DFT results

r2SCAN run on MnThF8 (space group Amm2) finished: volume = 16 Å³/atom
r2SCAN+rVV10 run on magnesite (MgCO3) finished: volume = 9 Å³/atom; vs measured: volume 9.32 Å³/atom (diffraction)
PBE run on Pd7Pt2Pb (space group Cmmm, No. 65) finished: volume = 16 Å³/atom
r2SCAN run on Li5Fe3N4 (space group Cmmm, No. 65) finished: volume = 10 Å³/atom
HSEsol run on Cu2Mg2Se2S (space group P3m1, No. 156) finished: volume = 18 Å³/atom
r2SCAN+rVV10 run on Rb2KAlP2 (space group Ibam, No. 72) finished: volume = 30 Å³/atom
PBE run on Y2Ni8B2H3 (space group P6mm, No. 183) finished: volume = 11 Å³/atom
r2SCAN+U run on Tb2NiMnO6 (space group P21/c, No. 14) finished: volume = 11 Å³/atom
PBE run on Ga4SiSe2 (space group R3m, No. 160) finished: volume = 24 Å³/atom
HSE06 run on ordered CdSe0.5S0.5 (space group Pmc21, No. 26) finished: volume = 27 Å³/atom
PBEsol run on LaMg2Ni9 (space group R-3m, No. 166) finished: volume = 13 Å³/atom
r2SCAN run on ThRhIn (space group Pnma, No. 62) finished: volume = 23 Å³/atom